DFT results

## Ti2PBr(11-20) surface [P-6m2, no. 187], t_film = 6.7 Å
SevenNet-l3i5 (machine-learned potential) results
E_surf: 1.1 J/m^2

## PtS2 [P-3m1], sheet, 2 layers
LDA results
ionization potential: 5.7 eV

## Pb2Sn4Se3Te3 [P2/m, no. 10]
r2SCAN results
computed energy gap between occupied and unoccupied states: 0.025 eV

## Ru [Fm-3m], (111) surface, 6.5 Å film
PBE results
work function: 5.1 eV
experiment: Ru (hexagonal close packed, P63/mmc): work function = 4.71 eV

## rocksalt TlBr(001) surface, t_film = 13.5 Å
PBE+rVV10L results
remark: doubtful: it includes the strain energy of another functional's geometry
E_surf: 0.1 J/m^2

## MnZnS2 [P4/mmm, no. 123]
HSE06 results
computed band-gap energy: 0.0 eV

## 4H-Ag(0001) surface, t_film = 16.3 Å
PBE results
mean density of states in a window of roughly ±0.2 eV centred on EF: 0.290 states/eV per atom

## fluorite CdF2(111) surface, t_film = 15.6 Å
revTPSS results
electron affinity χ: 4.9 eV
experiment: CdF2 (fluorite, Fm-3m): electron affinity = 4 eV (single crystal, photoemission yield)

## Pb5S4Se [I4/mmm]
RPBE results
remark: doubtful: the gap is so narrow that the bands may be inverted
electron band mass: 0.12 m0

## Hf2ZrTiO8 [P-42m, no. 111]
PBE results
remark: doubtful: the cell and its end members may not have kept one structure
ΔH_mix relative to HfZrO4 (Pban) and HfTiO4 (Pban): -7.542 meV/atom

## ScPd5I2 [I4/mmm], sheet, 1 layer
LDA results
formation energy per atom: -0.6 eV per atom

## PbHfO3(001) surface [Pnma, no. 62], t_film = 11.6 Å
PBEsol results
ionization potential: 5.4 eV

## Ir2Ni, (0001)-oriented film, slab thickness ca. 13 Å, Miller indices {111} in the underlying cubic lattice, Pd substitution at the outermost Ir positions
r2SCAN results
mean density of states in a window of roughly ±0.2 eV centred on EF: 0.883 states/eV per atom
DOS spin polarization near EF: -19.81 %
largest on-site spin moment: 1.023 μB

## NiO [R-3m, no. 166], neutral V_Ni center, supercell size: 28 atoms, chemical potential limit: O-rich
PBEsol results
formation enthalpy: -1.4 eV

## In3GaGeTe5 [C2, no. 5], As_Te center (site 5 of 5), 1 out of 15
rev-vdW-DF2 results
remark: doubtful: it includes the strain energy of another functional's geometry
substitution energy: 0.5 eV

## 1T-TiSe2, 2D sheet, layer count 2
rev-vdW-DF2 results
average distance from each atom to its closest neighbor: 2.553 Å
thickness d from the bottommost to the topmost atom: 9.184 Å
average layer spacing d_avg: 6.078 Å

## FeNiSi4(11-20) surface [R-3m, no. 166], t_film = 3.8 Å
PBEsol results
remark: doubtful
computed band-gap energy: 0.0 eV

## Ba3N [P-31m, no. 162], neutral V_N center, calculated in a cell of 24 atoms
r2SCAN results
mean density of states in a window of roughly ±0.4 eV centred on EF: 0.964 states/eV per atom

## SnSi2CGe2(010) surface [Cm, no. 8], t_film = 7.4 Å
r2SCAN results
remark: doubtful: it includes the strain energy of another functional's geometry
E_surf: 0.8 J/m^2

## LuRu2Si2 [I4/mmm, no. 139]
PBE results
mean density of states in a window of roughly ±0.4 eV centred on EF: 0.483 states/eV per atom

## Mg2BeZn2S5 [R3m, no. 160], Sb_S center (next to 1 Be and 3 Zn), 1 out of 20
r2SCAN results
remark: doubtful: it includes the strain energy of another functional's geometry
substitution energy: 3.8 eV

## CuInSeS [Cc], (010) surface, 8.0 Å film
PBE results
computed band-gap energy: 0.9 eV
experiment: bulk CuInSeS (I-42d): band gap = 1.25 eV (powder, diffuse reflectance)

## B20 CoSi
PET-OMAD-S+D3(BJ) (machine-learned potential) results
volume: 10 Å³ per atom

## Te, (001)-oriented film, roughly 10 Å in thickness, outermost Te sites occupied by Se
r2SCAN results
remark: doubtful
mean density of states in a window of roughly ±0.2 eV centred on EF: 0.717 states/eV per atom

## CSi3(11-20) surface [P3m1, no. 156], t_film = 11.8 Å
PBEsol results
average distance from each atom to its closest neighbor: 2.001 Å
film thickness t from the outermost nuclear positions: 11.52 Å
separation of the closest pair of atoms: 1.824 Å

## AlGaAs2 [Cm, no. 8], neutral V_As center (site 4 of 4), calculated in a cell of 36 atoms
optB88-vdW results
remark: doubtful
total spin magnetic moment of the cell: 0.480 μB
largest on-site spin moment: 0.068 μB

## BaSr3O2I4 [Cm, no. 8]
PBE+D3 results
remark: doubtful: it includes the strain energy of another functional's geometry
ΔH_mix relative to Sr2OI2 (Ibam) and Ba2OI2 (Ibam): 2.705 meV/atom

## Zr2TaNb5N5 [Pmm2], Sb substituting for Nb (site 4 of 5), 1 in 10
r2SCAN+SOC results
mean density of states in a window of roughly ±0.4 eV centred on EF: 0.459 states/eV per atom

## HfZrS4 [P2/m, no. 10]
SevenNet-l3i5+D3(BJ) (machine-learned potential) results
volume: 22 Å³ per atom

## CdMg5Te6 [C2, no. 5]
LDA results
a: 7.216 Å
b-axis length: 4.213 Å
unit-cell edge length c: 20.43 Å

## AlB2P3 [P3m1, no. 156]
PET-OMat-S (machine-learned potential) results
volume: 14 Å³ per atom

## SrSbBr(100) surface [Fdd2, no. 43], t_film = 4.9 Å
PBEsol results
remark: doubtful: the cells may differ in a second way, such as a distortion that only some of them made, so their differences needn't come from the stated change
ionization potential: 4.1 eV